Within HSE (25% exact exchange in Si, 33% in Ge) defect energies in mass action, Si–45% Ge alloy with boron doping of 10^19.87 cm⁻³, grown at 900 °C under a hydrogen partial pressure of 10^0 bar and post-annealed at 625 °C is found to have a log10 hole carrier concentration (cm-3) of 19.87 and a solute supersaturation Δμ of 0.505 eV.

Within r2SCAN+rVV10, thorium hafnium antimonide (ThHfSb) in I4/mmm is found to have a formation energy from the elements of -0.7 eV atom⁻¹.

Within VASP (LDA), {Lu12}[Sc8](Al12)O48:Ce is found to have a luminescence photon energy ħω_em of 2.642 eV and a phonon-induced line width at 300 K of 206 meV.

The (110) surface plane of YAgSn2 intermetallic in P4/mmm was studied in r2SCAN, where its work function equals 4.0 eV.

The (110) surface plane of Pt3Tl intermetallic in Pm-3m was studied in r2SCAN+rVV10, where its work function equals 4.6 eV.

cubic GaN, doped with 10^17.8 cm⁻³ Mg, grown at 1350 °C with anion share 1 and 10^0 bar of hydrogen, annealed at 900 °C was studied in our DFT code (r2SCAN) (remark: hydrogen from H2 or its compound with the anion, whichever gives it the lower chemical potential), where its 300 K Fermi level equals 0.145 eV.

Within r2SCAN, the H_i defect in ordered ZrIn0.5Ga2.5 in I4/mmm is found to have an E_b of one added H atom of -0.76 eV, a volume change on inserting one H atom of 5.2 Å3 and a change in total magnetic moment of the cell on adding one H atom of 0.00 μ_B.

The (10-14) surface plane of potassium lanthanum telluride (KLaTe2) in R-3m was studied in HSE06, with the vacuum from r2SCAN+rVV10, where its HSE06 ionization potential equals 5.10 eV and its E_vac − E_C (HSE06) equals 2.90 eV.

Within HSE06, the Si-polar 3C-SiC(111) surface with 2/3 ML of F and 1/3 ML of Cl at a strain of +2.5% is found to have a surface ionization potential of 8.14 eV.

MoS2: monolayer MoS2 with 2 Mo and 1 Pd added, structure 7babbd was studied in our DFT code (PBEsol), where its energy relative to the starting structure equals 2.32 eV.

barium copper mercury oxide (Ba2CuHgO5) in P4/mmm was studied in r2SCAN, where its maximum magnetic moment on an individual atom equals 0.82 μ_B, its J_s equals 0.00 T, its magnitude of the spin polarisation P at the Fermi energy equals 0.0 % and its magnetic energy difference ΔE = E_other − E_FM (lowest-energy other order) equals -32.7 meV per magnetic atom.

Within a learned potential, on a structure that the potential relaxed and DFT didn't, barium iron oxide (BaFe4O7) in P312 is found to have a MLIP-relaxed volume (no DFT relaxation) of 13.07 Å³ per atom, an energy of formation ΔE_f from a machine-learned interatomic potential at the geometry optimized with that potential rather than DFT of -2.013 eV atom⁻¹ and an energy relative to competing phases from a machine-learning potential, on a geometry optimized with the potential but not with DFT of 8 meV atom⁻¹. In the lab, BaFe4O7 (P63/m) shows a volume of 13.27 Å³/atom (diffraction).